First-principles data

* fragmentation of adsorbed MoCl$_5$ into adsorbed MoCl$_4$ and one chlorine adatom on the Si-terminated (112) face of tetragonal MoSi$_2$ with silicon predeposited at an areal density of 16.9 atoms/nm², 1.24 nm² cell: harmonic transition-state theory on r²SCAN+rVV10//rev-vdW-DF2 (remark: the same calculation in rev-vdW-DF2 missed its lab check on clean surfaces' barriers; the layer has a lower arrangement that the search missed; the surface itself rearranges; counts from the reactant's rearranged layer; the top may be too high, as its layer is in a higher form than the reactant's; may be too fast, as any rise to the separated fragments isn't counted) log10 of the reaction probability per gas-surface collision at 300 °C 0.0
* amorphous SiO$_2$ surface bearing 4.1 OH groups per nm², reaction O-[C3H9Si]* + HfCpCl3 → O-Hf(C5H5)Cl2* + [C3H9Si]Cl (HfCpCl3 = trichloro(cyclopentadienyl)hafnium) at a full inhibitor layer of (dimethylamino)trimethylsilane (bound by SiMe3(NMe2) + H* → SiC3H9* + C2H7N; 2.8 per nm²), 1.45 nm² cell, gas at 10 Pa: transition-state theory on r²SCAN+rVV10 (remark: not checked against measurements; one patch of a glass that a learned potential made; the slab has a lower form; with estimated vibrations) log10 of the net rate per site in s⁻¹ at 150 °C, ignoring competing reactions -19.7, log10 of the net rate per site in s⁻¹ at 250 °C, ignoring competing reactions -16.4, log10 of the net rate per site in s⁻¹ at 350 °C, ignoring competing reactions -14.1
* Ir(111) carrying a 1,3-cyclohexadiene adlayer, 1.61 nm² cell, chd: 1,3-cyclohexadiene: RPBE//rev-vdW-DF2 (remark: not checked against measurements; a forced packing, past saturation) adsorption energy per adsorbate averaged over the adlayer, 3.1 per square nanometre, negative if bound 0.09 eV, adsorption energy per adsorbate averaged over the adlayer, 5.0 per square nanometre, negative if bound 1.53 eV
* interfacial Cl in the Ru(0001)/β-Si$_3$N$_4$(0001) coincidence-lattice supercell, one solute atom per 1.58 nm², matched at 25:3 surface cells, rotated by 30°, Si3N4 strained by 2.6% and 2.6%: DFT-PBEsol (remark: the same calculation in r2SCAN missed its lab check; an idealized interface, with no sites tried inside the Si3N4; includes a transfer of charge that parted faces wouldn't have) change in ideal work of separation per segregant atom, Rice-Wang thermodynamic model, segregant on the Si$_3$N$_4$ fracture surface (negative if embrittling) -2.91 eV
* gaseous TeBr, name: tellurium monobromide: B2GP-PLYP-D3(BJ)//ωB97X-D3(BJ) (remark: not checked against measurements) vertical ionisation energy (VIE) 8.64 eV, IP_ad 8.63 eV, vertical EA 2.14 eV, adiabatic electron affinity 2.28 eV, VDE (anion) 2.31 eV
* molybdenum phosphide MoP (space group P-6m2), vacancy-mediated migration of Al, on Mo's site, paired with a vacancy of Mo: DFT-r2SCAN (remark: a structure wasn't relaxed in its final electronic state) aluminum Bader net charge in the minimum-energy state 2.12 e, m_Al, lowest-energy state 0.0 Bohr magnetons, relaxation volume in the lowest-energy state 0.5 Å³, nearest aluminum-phosphorus separation in the lowest-energy state 2.50 Å, nearest aluminum-molybdenum separation in the lowest-energy state 3.13 Å
* bare Cu(111) vs. methylated a-SiO$_2$ as a SiOCH model (2.8 nm⁻² Si-CH$_3$, 1.4 nm⁻² OH), initial uptake of tricarbonyl(2,3-dimethylbutadiene)ruthenium after the inhibitor pyridine (100 Pa; a full layer wherever it stays), precursor at 10 Pa: transition-state theory on r²SCAN+rVV10 (no better than guessing on published processes) (remark: this method missed its lab check on sticking probabilities; first steps on ideal surfaces, not a film's selectivity; one patch of a glass that a learned potential made; the limits are for a further step that takes 1 s or no time; the slab may have a lower form; this approach missed its lab check on selectivity; uptake on Cu(111) may be too low; uptake on SiOCH may be too low) lower bound on log10 of the ratio of uptake rates, Cu(111) to SiOCH, at 250 °C -21.9, upper bound for the uptake rate on Cu(111) relative to that on SiOCH, as log10, at 250 °C -20.3
* otherwise clean silicon (001)-(2×1) surface, reaction SiH2* → Si* + H2(g) (elimination from an adsorbed fragment; the group's H leaves with one of its own H atoms) bridging neighbouring atoms of two dimers in one row (Si and Si), 2.36 nm² cell: r²SCAN+rVV10 (remark: the reference surface relaxed to a lower form) TS distance between the two H atoms that become bonded 1.07 Å, transition-state interatomic distance of the Si–H bond broken in the reaction, smaller of two values 1.59 Å, TS bond length of the longer of the two Si–H bonds that are cleaved 1.64 Å, lower bound on the TS imaginary frequency 962 cm⁻¹
* amorphous HfO$_2$ surface bearing 6.7 OH groups per nm², bis(cyclopentadienyl)dimethylhafnium adsorbed on a full inhibitor layer of acetic acid (bound by AcOH + OH* → C2H3O2* + H2O; 6.7 per nm²), 1.19 nm² cell, gas at 10 Pa: transition-state theory on HSE06-D3(BJ)//r²SCAN+rVV10 (remark: not checked against measurements; one patch of a glass that a learned potential made; with estimated vibrations) log10 of the equilibrium fractional coverage by the intact molecule at 250 °C, ignoring reactions -6.8
* amorphous indium gallium oxide with an atomic In:Ga ratio of 2:1, In atom (bonded to 5 O; 2.93 Å from the defect) at an O vacancy (charge +2; the missing O was bonded to 2 In and 1 Ga; nearest metals Ga at 1.8 Å, In at 2.5 Å, In at 2.6 Å, In at 2.9 Å and In at 3.4 Å): DFT-r2SCAN (remark: such values missed their lab check, which had only other elements; a learned potential made the glass; includes a lasting rearrangement of the glass) ¹¹⁵In NMR quadrupolar coupling parameter C_Q 200 MHz, asymmetry parameter η of the electric field gradient tensor 0.44
* N_O defect in amorphous InGaZnO$_4$, at an O site originally bonded to Zn at 1.92 Å, Zn at 1.95 Å, In at 2.09 Å, Zn at 2.22 Å, Fermi level at the conduction band minimum, against ½N2 and ½O2: HISS (remark: a learned potential made the glass; not checked against measurements, and a related check on crystals missed; a single hole may be bound too weakly; one site in one model) energy of formation for charge state 0 4.78 eV
* bare TiO$_2$ anatase (101), ligand transfer O* + Hhfac → O-H* + hfac*, which hands hfac to a top Ti atom (originally bonded to 5 O), 1.55 nm² cell: HSE06-D3(BJ)//r²SCAN+rVV10 (remark: not checked against measurements) initial-state adsorption energy E$_{ads}$ (negative values indicate binding) -0.97 eV, product energy with respect to the separated reactants -1.07 eV, reaction energy (from the separated reactants to the product, in the surface's lowest form found) -1.47 eV
* gas-phase reaction HN(CH3)2 + cyclo[OSiH2OSiH2OSiH2] → CH3N(CH3)SiH2OSiH2OSiH2OH, second reactant: a molecular model of a siloxane ring of three Si; surface modeled: silica: PBE0-D3(BJ)//ωB97X-D3(BJ) (remark: not checked against measurements) enthalpy of activation at 298 K (singlet pathway, from separated reactants) 73.5 kJ mol⁻¹
* TiGeSb (space group P4/nmm): DFT-r2SCAN unit cell dimension a 3.701 Å, c 8.242 Å; vs experiment: a = 3.702, c = 8.214 Å (single crystal, 295 K, single-crystal X-ray diffraction)
* decomposition of surface-bound CH$_3$NH to surface-bound CH$_3$ and NH on aluminum-terminated RuAl(100): optB88-vdW//rev-vdW-DF2 (remark: not checked against measurements) energy of reaction with all species adsorbed separately -0.06 eV
* substitutional N at the O site in an amorphous Al$_2$O$_3$ stack between Mo(110) electrodes with 6.2 extra O/nm², 5.2 Å from the electrode's outer plane at interface 1, in the amorphous Al2O3, at a site bonded to 3 Al, 8.9×10¹³ per cm²: DFT-HSE06 (remark: one site in one model; not checked against measurements) formation energy at the metal gate Fermi level, chemical potentials from N$_2$ and O$_2$ molecules 3.87 eV
* one P atom replacing one Si atom 4.5 Å under the Si-terminated (111) face of CoSi$_2$: rev-vdW-DF2 z(P) − z(top atoms of clean surface) -4.55 Å, off-site relaxation distance of phosphorus 0.01 Å, P–Co NN distance 2.25 Å, P–Si NN distance 2.71 Å, net charge on phosphorus (Bader partitioning) -0.29 e, largest host-lattice atomic displacement u$_{max}$ 0.06 Å
* gas-phase dissociative electron attachment e⁻ + GeMe3(CF3) → GeMe2(CF3)⁻ + CH3: B2GP-PLYP-D3(BJ)//ωB97X-D3(BJ) (remark: not checked against measurements) 0 K thermochemical limit for the reaction 1.44 eV
* Cl-covered Mo(100) at a coverage of 7.6 Cl atoms/nm², starting from the clean surface, 0.79 nm² cell: rev-vdW-DF2//r²SCAN+rVV10 (remark: r2SCAN+rVV10 missed its lab check on level shifts; r2SCAN+rVV10's magnetism here may be an artefact) electron work function 5.34 eV, change in work function from the unmodified surface 0.99 eV
* O at an interstitial site in amorphous Ga-Zn oxide (Ga:Zn = 1:2 at. ratio), at a site where it rests at charge 0 as a peroxide ion, with O bonded to Zn at 1.97 Å, Zn at 2.04 Å, Zn at 2.20 Å, and O bonded to Zn at 2.01 Å, Ga at 2.20 Å, Zn at 2.50 Å: DFT-HSE06 (remark: a learned potential made the glass; not checked against measurements, and a related check on crystals missed; a single hole may be bound too weakly; one site in one model; includes a lasting rearrangement of the glass) (-/2-) level's depth below the conduction band minimum 1.22 eV, (-/2-) level relative to the valence band maximum 1.58 eV
* ZrO2 (space group P42/nmc), Pt on Zr's site: DFT-HSE06 (remark: spin-orbit coupling matters here, and is left out; less sure for a partly filled d or f shell; the host's gap may be too narrow) (3+/0) level relative to the valence band maximum 1.57 eV, (3+/0) level's depth below the conduction band minimum 4.17 eV, (0/2-) level relative to the valence band maximum 3.02 eV, (0/2-) level's depth below the conduction band minimum 2.72 eV, (2-/4-) level relative to the valence band maximum 4.25 eV, (2-/4-) level's depth below the conduction band minimum 1.49 eV
* aqueous ionization of [Co(C$_4$H$_5$O$_6$)(H$_2$O)$_4$]⁺ to [Co(C$_4$H$_4$O$_6$)(H$_2$O)$_3$] and H⁺ accompanied by H$_2$O loss, ligand, in any protonation state: L-tartrate: ωB97M-V/SMD//B3LYP-D4 with 12 explicit outer waters (remark: this method missed its lab check; the method's mean absolute error on like measurements is 1.6 log units) pKa (25 °C) 1.9, standard reaction free energy ΔG° at 25 °C 11.1 kJ mol⁻¹
* 5-layer WS$_2$ slab with the stacking sequence AbA-BcB-CaC-AbA-BcB, sites lettered from the bottom, anions in capitals: optB86b-vdW (remark: not checked against measurements) in-plane lattice constant held at the single-layer value 3.168 Å, binding energy per interface between layers 25.10 meV/Å^2, electrostatic potential jump from the vacuum below to the vacuum above -230.2 mV, out-of-plane 2D polarization (positive upward) -2.038 pC/m
* gaseous ZrCp2Me2, name: bis(cyclopentadienyl)dimethylzirconium: ωB97M-V without VV10//ωB97X-D3(BJ) permanent dipole moment 2.05 D
* formation of the [NbO(C$_3$H$_2$O$_4$)(OH)$_2$(H$_2$O)]⁻ anion by H⁺ release from aqueous [NbO(C$_3$H$_2$O$_4$)(OH)(H$_2$O)$_2$], ligand, in any protonation state: malonate: PBE0-D3(BJ)/SMD//B3LYP-D4 with 12 explicit outer waters (remark: the same calculation in ωB97M-V/SMD missed its lab check; the method's mean absolute error on like measurements is 2.2 log units) pKa (25 °C) 1.1
* aluminum on hafnium's site in a stack of monoclinic HfO$_2$(001) sandwiched between Ti$_3$AlC(001) electrodes, 5.2 Å from the electrode's outer plane at interface 1, in the monoclinic HfO2, at a site bonded to 7 O, 7.5×10¹³ per cm²: DFT-r2SCAN (remark: one site in one model; not checked against measurements) formation enthalpy at the electrode's Fermi energy, relative to fcc Al and hcp Hf metals 1.41 eV
* gas-phase reaction ReO3Et → ReO3 + Et: ωB97M(2)//PBE0-D3(BJ) reaction enthalpy for bond cleavage at 298 K 331.4 kJ mol⁻¹
* yttrium copper silicide YCu$_2$Si$_2$ (space group I4/mmm), (101) top surface, current along [010], single crystal with fully diffuse surfaces: r²SCAN + a Boltzmann size-effect model (remark: not checked against measurements; its bulk resistivity comes from a calculation that missed its lab check) resistivity at 295 K for a film thickness of 5 nm 31.1 μΩ cm, resistivity at 295 K for a film thickness of 10 nm 21.0 μΩ cm, resistivity at 295 K for a film thickness of 20 nm 15.4 μΩ cm
* a-Si$_3$N$_4$ with 4.3 NH$_2$/nm² and 4.3 NH/nm², reaction N-H* + Hf(NMe2)4 → N-Hf(NMe2)3* + HNMe2 (Hf(NMe2)4 = tetrakis(dimethylamido)hafnium) at a full inhibitor layer of methanesulfonic acid (bound by MeSO3H + NH2* → CH3SO3* + NH3; 3.4 per nm²), 1.16 nm² cell: r²SCAN+rVV10 (remark: one patch of a glass that a learned potential made; the slab has a lower form) Bader charge on the reacting H atom in the transition state 0.42 e, Bader charge on the reacting Hf atom in the transition state 2.51 e
* aluminum- and antimony-doped TiO$_2$ anatase (1 Al and 1 Sb in place of titanium in 16 formula units), lowest arrangement found, stress-free, space group Pmm2: r²SCAN+rVV10 (remark: not checked against measurements) lattice constant along the shortest axis 3.773 Å, second-longest lattice constant 3.775 Å, maximum cell edge length, max(a, b, c) 9.557 Å, volume per formula unit 34.03 Å³, largest deviation of an atom from its ideal position 0.09 Å
* wurtzite-type ZnO(10-10), clean surface, reaction Zn* + 2 HCl(g) + 2 CO(g) → Zn vacancy holding 2 H + ZnCl2(CO)2(g) at a top Zn atom (originally bonded to 3 O), 1.34 nm² cell: r²SCAN+rVV10 (remark: not checked against measurements) ΔE$_{overall}$ per atom removed -1.64 eV
* otherwise clean GaN(11-20), reaction CH3* + H* → CH4(g) (recombinative desorption) at two bonded surface atoms (Ga-CH3 and N-H), 1.14 nm² cell: r²SCAN+rVV10 Bader charge on the reacting N atom in the transition state -1.59 e, Bader charge on the reacting Ga atom in the transition state 1.64 e, Bader charge on the reacting H atom in the transition state 0.36 e, Bader charge on the reacting C atom in the transition state -0.46 e